compound, symmetry, system, functional, remark, result, lab value
Fe5RhNi2, I4/mmm, -, GGA-PBEsol, doubtful, electron spin polarization in an energy window around EF -18.51 %, -
AuCu2Ag, I-4m2, -, BEEF-vdW, -, formation energy 0.0 eV/atom, -
diiron silicide (Fe2Si), P-3m1, -0.8% uniaxial strain along [0001], OFR2, -, net spin moment 0.7 μ_B/atom, -
TaCoSi, Cmcm, -, PET-OMat-S (machine-learned potential), -, Debye temperature derived from elastic moduli 474.8 K, -
YInTi2O7, Imma, -, r2SCAN+rVV10, -, average volume per atom 11 Å³/atom, -
Pb3SnSeSTe2, Pm, Pm order with 20% unlike pairs, GGA-PBEsol, -, formation energy -0.4 eV/atom, -
TaNi2Mo8, C2/m, -, r²SCAN, -, mean distance d_avg of the 8 nearest atoms from the Ni site 2.675 Å, -
W3NbAl2N2, P3m1, -, LDA, doubtful: it includes the strain energy of another functional's geometry, formation energy -0.4 eV/atom, -
Pd5AuSn3, P63/mcm, at 2.5 GPa, HSE, -, N(E) within ~0.4 eV of EF 0.248 states/eV per atom, -
ZrNb2Mn, P4/mmm, +3% uniaxial strain along [110], SevenNet-l3i5 (machine-learned potential), -, strain energy per atom 3.563 meV/atom; stress along the uniaxial loading direction (positive for tension) 2.152 GPa, -
CuCd2ScTe4, Aem2, -, r²SCAN, -, orientationally averaged effective hole mass (harmonic average) 0.590 mₑ; ΔE vs. I-42m order 5.147 meV/atom, -
NbIrCoCu, F-43m, -, MACE-MPA-0 (machine-learned potential), -, elastic stiffness coefficient c11 208.4 GPa; elastic stiffness coefficient c12 214.6 GPa; elastic stiffness coefficient c44 128.2 GPa, -
Ru2Co8Ni, C2/m, -, GGA-PBEsol, -, net spin moment 1.0 μ_B/atom, -
MoSnPtTe6, Cm, -, r²SCAN, -, formation energy -0.2 eV/atom, -
AlB2-type TaB2, P6/mmm, -, GGA-PBEsol, -, K0 320 GPa, "bulk modulus = 336.3 GPa (AlB2-type hexagonal, powder, equation of state from high-pressure X-ray diffraction)"
FeCd2SeTe2, C2/m, on the lattice of FeGe2SeTe2, HSE, doubtful: the cell's symmetry or starting geometry may have kept it from a lower structure, net spin moment 0.0 μ_B/atom, -
Ir7Ge2Si2, P3m1, -, vdW-DF-C09, -, computed electronic band gap 0.0 eV, -
Fe5Co2Pt, R3m, +4.5% biaxial strain in the (0001) plane, HSE, -, average volume per atom 14 Å³/atom, -
ZrNbFe2P2, Pmn21, -, r2SCAN+rVV10, -, computed electronic band gap 0.0 eV, -
MnPtNi2, P4/mmm, -, r²SCAN, -, N(E) within ~0.2 eV of EF 0.533 states/eV per atom; ⟨vF⟩ 4.742 10⁵ m/s; electron spin polarization in an energy window around EF -22.83 %; largest single-site spin moment (m_max) 3.814 Bohr magnetons, -
Au3Cu2, P-3m1, "+3.6% uniaxial strain along [11-20], other dimensions held", GGA-PBEsol, doubtful, strain energy per atom 10.10 meV/atom, -
Ba2NiAg3Si2, P3m1, at 4 GPa, r2SCAN-L, -, N(E) within ~0.2 eV of EF 0.436 states/eV per atom, -
Ti4N, Cmce, -, MACE-MPA-0 (machine-learned potential), -, average volume per atom 14 Å³/atom, -
Zr2PtS2Se4, P3m1, -, rVV10, -, formation energy -1.1 eV/atom, -